DFT results

tungsten phosphide(11-20) in P-6m2, 9.6 Å film by PBE -> theoretical bandgap 0.0 eV [observed: bulk WP (B31, Pnma): band gap 0 eV (a metal, no gap)]
corundum-type indium oxide, germanium-for-indium substitution (GeIn), 1 in 12 by RPBE (remark: doubtful: it includes the strain energy of another functional's geometry) -> ΔE_sub 1.0 eV
Hf2Ge, (101) film, about 8 Å thick, with Zn for the outermost Hf by PBEsol -> ⟨d_NN⟩ 2.678 Å, thickness between the outermost atoms 6.457 Å, d_NN between a substituted site and the rest of the film 2.575 Å
ordered InP0.5As0.5 in R3m, neutral indium vacancy (VIn) (next to 1 As and 3 P), 28-atom cell by r2SCANh -> theoretical largest energy gap near the Fermi level 0.385 eV, theoretical E_LUMO − E_HOMO 0.234 eV, maximum local spin moment 0.193 Bohr magnetons
ordered Hf3Sn0.5Si0.5O8 in C2/m by SevenNet-0 (machine-learned potential) -> bulk modulus B_0 205 GPa
molybdenum trioxide in Cmcm by PBEsol -> volume 14 Å³/atom [observed: MoO3 (Pnma): volume 12.69 Å³/atom (diffraction)]
Pd4ZrSi in P-6 by PET-OMAD-S (machine-learned potential) -> G_Hill 37.96 GPa, VRH-averaged elastic modulus E 106.2 GPa, elastic stiffness c11 240.3 GPa, elastic stiffness c12 166.6 GPa, elastic stiffness c13 151.5 GPa, elastic stiffness c33 180.2 GPa
Al2In3GaSe6, sheet by r2SCAN (remark: doubtful) -> conduction band minimum below the vacuum level 3.9 eV
La3Al2GaO9 in P-3m1, neutral La vacancy (site 1 of 2), 45-atom cell, from the pure elements by PW91 (remark: doubtful: it includes the strain energy of another functional's geometry) -> formation enthalpy 11.5 eV
GeSi3 in Amm2, under +0.75% of biaxial strain in the (11-20) plane by LDA -> theoretical largest energy gap near the Fermi level 0.282 eV, theoretical E_LUMO − E_HOMO 0.282 eV
TiFeB2 in Pmn21 by PBE (remark: not the ground state) -> E_f -0.6 eV atom⁻¹
MoRu2Al in Fm-3m by PBE -> density of states within about 0.2 eV of the Fermi energy 0.898 states/eV per atom, average electron speed at the Fermi level 2.521 10⁵ m/s
hcp hafnium(10-10), 8.2 Å film by r2SCAN -> electron work function 3.8 eV [observed: Hf (P63/mmc): work function 3.6 eV (thermionic)]
zirconium trisulfide in P21/m, nitrogen-for-sulfur substitution (NS) (site 3 of 3), under +2% of biaxial strain in the (001) plane, 1 in 24 by rVV10 -> total spin moment per cell 1 Bohr magnetons, maximum local spin moment 0.255 Bohr magnetons
C49-titanium disilicide by PBE -> volume 14 Å³/atom [observed: TiSi2 (Fddd): volume 14.14 Å³/atom (diffraction)]
ordered Hf0.5Ti0.5O2(010) in P21/m, 5.5 Å film by MACE-MPA-0 (machine-learned potential) -> surface energy 0.9 J/m2
WMo4 in I4/m, (110) surface, 9.9 Å film by PET-MAD-S 1.6 (machine-learned potential) -> surface energy 3.2 J/m2
ordered In0.2Ga0.8As0.6Sb0.4(010) in Imm2, 4.3 Å film by PBE -> surface energy 0.4 J/m2
chromium arsenide(100) in Pnma, 5.6 Å film by PBEsol (remark: doubtful: the cells may differ in a second way, such as a distortion that only some of them made, so their differences needn't come from the stated change) -> electron work function 5.0 eV
AgCuIn2S4(100) in I-4, 8.4 Å film by r2SCAN -> conduction band minimum below the vacuum level 4.2 eV
FeSiAs in F-43m, neutral silicon vacancy (VSi), 24-atom cell by PBE -> density of states within about 0.4 eV of the Fermi energy 0.869 states/eV per atom
Li3AgBe4P4 in I4mm, neutral P vacancy (site 1 of 3), 24-atom cell, from the pure elements by PBE -> formation enthalpy 2.2 eV
gallium antimonide by rev-vdW-DF2 -> highest Γ-point phonon frequency of the simulation cell 188.7 cm⁻¹
monoclinic hafnium oxide(001), 10.4 Å film by PBE (remark: doubtful) -> surface energy 1.4 J/m2
TiNbN2 in P-6m2, (11-20) surface, 7.4 Å film by MACE-MPA-0 (machine-learned potential) -> surface energy 2.3 J/m2
VSnS2Se2 in C2/m, two-dimensional crystal, 1 layer by vdW-DF2 -> electron work function 5.9 eV
Hg2ZnTe3 in C2 by HSE06@PBE -> theoretical largest energy gap near the Fermi level 0.832 eV, theoretical E_LUMO − E_HOMO 0.832 eV
HfSSe in P2/m, two-dimensional crystal, 2 layers by PBE+D3(BJ) -> cleavage energy 0.4 J/m2
Ti5CN4 in C2/m, neutral titanium vacancy (VTi) (next to 6 N), 30-atom cell, from the pure elements by rev-vdW-DF2 (remark: doubtful: it includes the strain energy of another functional's geometry) -> formation enthalpy 3.7 eV
RbSrAu10 in P6/mmm by LDA+SOC (remark: doubtful) -> density of states within about 0.4 eV of the Fermi energy 0.333 states/eV per atom
InGaS3(10-10) in R32, 7.4 Å film by vdW-DF-cx (remark: doubtful: it includes the strain energy of another functional's geometry) -> surface energy 0.3 J/m2
Ti4Al2CN(11-20) in P-3m1, 7.6 Å film by r2SCAN (remark: doubtful: it includes the strain energy of another functional's geometry) -> surface energy 2.5 J/m2